Computed values

As measured, V5Si3 (I4/mcm) has a formation enthalpy of -395 kJ/mol. We ran DFT-r2SCAN on V5Si3 [I4/mcm] and found that its E_form is -0.6 eV per atom.
When ErPt2 (Fd-3m) is measured, the formation enthalpy is -323.3 kJ/mol, or -1.117 eV/atom (powder, direct synthesis calorimetry). We ran revPBE on ErPt2 [Fd-3m] and found that its E_form is -1.1 eV per atom.
We ran r2SCAN, corrected for spin-orbit coupling on CaTaO2N [Pmc2_1] and found that its E_form is -2.7 eV per atom.
In experiments on NaNO2 (Imm2), the formation enthalpy is -85.9 kcal/mol, or -0.931 eV/atom (298 K). When NaNO2 [Imm2] is calculated with RPBE, the E_form is -0.8 eV per atom.
We ran r2SCAN+rVV10 on olivine-type LiMgPO4 and found that its E_form is -2.8 eV per atom.
When LiCaAlF6 [P-31c] is calculated with vdW-DF2, the E_form is -3.9 eV per atom.
We ran DFT-PBE on K3Ta2AsSe11 [Cc] and found that its E_form is -0.7 eV per atom.
We ran r2SCAN+rVV10 on CrSb2 [Pnnm] and found that its E_form is -0.1 eV per atom.
We ran DFT-r2SCAN on delta-NaAsSe2 and found that its E_form is -0.7 eV per atom.
We ran rVV10 on hexagonal perovskite Ba5Ta4O15 and found that its E_form is -3.3 eV per atom.
We ran PBE+D3 on natrotantite (Na2Ta4O11) and found that its E_form is -2.8 eV per atom.
Measurements on BaTiO3 (P4mm) find a formation enthalpy of -394.8 kcal/mol. When tetragonal BaTiO3 [P4mm] is calculated with DFT-r2SCAN, the E_form is -3.4 eV per atom.
Experiment gives Ce3Al (P63/mmc) a formation enthalpy of -108 kJ/mol (powder, 300 K, direct isoperibol calorimetry). We ran HSEsol on hexagonal Ce3Al and found that its E_form is -0.3 eV per atom.
When CrSi2 (P6222) is measured, the formation enthalpy is -100.4 kJ/mol (C40, 298 K). We ran RPA on hexagonal CrSi2 (structure from r2SCAN relaxation) and found that its E_form is -0.3 eV per atom.
We ran BEEF-vdW, with its ensemble's spread on Ru3Sn7 [Im-3m] and found that its E_form is -0.1 eV per atom.
We ran DFT-PBE on Heusler Ru2MnSi and found that its E_form is -0.5 eV per atom.
We ran LAK on Ti2SnC MAX phase and found that its E_form is -0.6 eV per atom.
In experiments on Sr(N3)2 (Fddd), the formation enthalpy is 1.7 kcal/mol. When Sr(N3)2 [Fddd] is calculated with r2SCAN+D3, the E_form is -0.3 eV per atom.
In experiments on RbSb (P212121), the formation enthalpy is -100 kJ/mol (298.15 K, National Bureau of Standards selected value). When RbSb [P212121] is calculated with revPBE+D3, the E_form is -0.4 eV per atom.
As measured, CrOCl (Pmmn) has a formation enthalpy of -139 kcal/mol. When CrOCl [Pmmn] is calculated with r2SCANh, the E_form is -2.1 eV per atom.
Experiment gives SrSiO3 (C2/c) a formation enthalpy of -1633.9 kJ/mol, or -3.3868 eV/atom (298 K). When α-SrSiO3 [C2/c] is calculated with rev-vdW-DF2, the E_form is -3.2 eV per atom.
When LaVI5O16 [P2_1/c] is calculated with HSE06, corrected for spin-orbit coupling, the E_form is -0.9 eV per atom.
We ran DFT-PBE on alpha-VIr and found that its E_form is -0.5 eV per atom.
We ran MS2 on 2-MnP4 [P-1] and found that its E_form is -0.4 eV per atom.